First-principles data

Q: What does r²SCAN give for Ru1 V3(211) (Fm-3m)?
A: The γ_surf is 3.2 J/m^2.

Q: What does r²SCAN give for X1-yttrium orthosilicate(100) (remark: about 0.6 eV more on a face of like energy)?
A: The semi-local DFT ionization potential (IP) is 6.17 eV and the semilocal electron affinity χ = E_vac − EC is 0.76 eV.

Task: estimate the GGA-PBEsol result for Ba1 Hf2 In2 O12 Rb3 Sb1 (P3m1).
Answer: modulus of rigidity (G) 56 GPa and tensile modulus 148 GPa

Task: estimate the r²SCAN result for Hf4Zr9N14 (P-3m1).
Answer: net magnetic moment μ 0.0 μ_B/atom

Q: What does r²SCAN give for TcSn15Ge32Si16 (P-4)?
A: The calculated density is 4.94 g/cm³, the energy relative to competing phases is 98 meV per atom, the cohesion energy is 3.90 eV atom⁻¹ and the D(EF) is 0.00 per eV per atom.

Q: What does r2SCAN+rVV10 give for the (11-20) surface of KScSeS (R3m)?
A: The γ_surf is 0.7 J/m^2.

Q: What does r²SCAN give for Li4MgPd4Ga (Cmmm)?
A: The calculated density is 6.24 g/cm³, the energy relative to competing phases is 36 meV per atom, the cohesion energy is 3.24 eV atom⁻¹ and the D(EF) is 0.24 per eV per atom.

Task: estimate the a learned potential, on a structure that the potential relaxed and DFT didn't result for Cu24 O32 Sr7 Zn1 (Cmm2).
Answer: V_MLIP (MLIP-relaxed geometry, not DFT-relaxed) 12.91 Å^3/atom, E_f (MLIP energy and geometry, not DFT-relaxed) -1.270 eV atom⁻¹ and MLIP energy above competing phases (MLIP-relaxed structure, no DFT relaxation) 57 meV per atom

Q: What does r2SCAN+rVV10 give for As1 O1 Y1 Zn1 (P4/nmm)?
A: The theoretical bandgap is 1.6 eV.
Experimentally, As1 O1 Y1 Zn1 (P4/nmm) has a band gap of 1.9 eV (optical).

Task: estimate the r²SCAN result for the (110) surface of ZrAs2 (P4/nmm).
Answer: work function 4.6 eV

Q: What does r²SCAN give for Cd1 I4 In1 Li1 (Pnma)?
A: The calculated density is 4.98 g/cm³, the energy relative to competing phases is 26 meV per atom and the cohesion energy is 2.28 eV atom⁻¹.

Task: estimate the HSE result for SrGe3SiO9 (P3).
Answer: mean atomic volume 12 Å^3/atom

Task: estimate the r2SCAN+rVV10 result for I2 Na2 Sr1 Te1 (I4/mmm).
Answer: formation energy per atom -1.6 eV atom⁻¹

Q: What does r2SCAN+rVV10 give for As1 C4 Th3(110) (I-42m)?
A: The work function is 2.6 eV.

Task: estimate the an estimate of Ce³⁺'s light (r2SCAN+U ΔSCF and a learned potential's force constants, scaled to measurement) result for Ca1 La5 N21 O1 Si12 (Cm).
Answer: est. Ce(III) 5d-to-4f transition energy in emission 2.35 eV

Q: What does r²SCAN give for B6 Fe7 Ni16 (F-43m)?
A: The energy relative to competing phases is 63 meV per atom and the D(EF) is 0.74 per eV per atom.

Task: estimate the r2SCAN+rVV10 result for Au1 Ba3 I5(11-21) (P-6m2).
Answer: γ_surf 0.3 J/m^2

Task: estimate the r2SCAN+rVV10 result for Ca1 N2 Ta1 (R-3m).
Answer: mean atomic volume 12 Å^3/atom

Task: estimate the r2SCAN+rVV10 result for Ba1 S2 Zn1 (Pnma).
Answer: theoretical bandgap 2.2 eV

Task: estimate the r²SCAN result for Mn1 Nb1 Sb1 (P4/nmm).
Answer: bulk modulus B 95 GPa

Q: What does r²SCAN give for C6 Ca1 Li1 Si1 Zn1 (Cm)?
A: The mean atomic volume is 13 Å^3/atom.

Q: What does r2SCAN+rVV10 give for K3BiO (Cm)?
A: The modulus of rigidity (G) is 9 GPa and the tensile modulus is 22 GPa.

Q: What does r²SCAN give for B2 O6 Sn1 Zr1 (R-3)?
A: The mean atomic volume is 12 Å^3/atom.

Q: What does r²SCAN give for Co2 Fe1 Ga1 (Fm-3m) (elements: metals)?
A: The formation energy of the most stable exchange antisite pair is 0.58 eV.

Task: estimate the r²SCAN result for O9 Sr8 (R-3m).
Answer: mean atomic volume 17 Å^3/atom

Task: estimate the r²SCAN result for CaBi2O4 (P42/mbc).
Answer: calculated density 6.36 g/cm³, energy relative to competing phases 42 meV per atom and cohesion energy 4.41 eV atom⁻¹

Q: What does BEEF-vdW, on RPBE's structures give for rutile niobium dioxide(100)?
A: The BEEF-vdW hydrogen adsorption energy E_ads is 0.36 eV.

Task: estimate the r²SCAN result for Ni1 Pd2 Tc3 (P2_1/m).
Answer: formation energy per atom 0.0 eV atom⁻¹

Task: estimate the derived from HSE06, and from the study of doping limits (r2SCAN, against HSE06's band edges) result for Rb2 S8 Sn2 Zn3 (Cccm).
Answer: Fermi energy range ΔEF between the two doping limits 0.51 eV

Q: What does r²SCAN give for the (001) surface of SrAl2C2 (Pnma)?
A: The γ_surf is 1.1 J/m^2.

Q: What does r²SCAN give for Ac2 N1 Sb1 (P2_1/m)?
A: The formation energy per atom is -1.5 eV atom⁻¹.

Q: What does HSE06+D3 give for B1 Ga1 Hg1 S4 (I-4)?
A: The mean atomic volume is 19 Å^3/atom.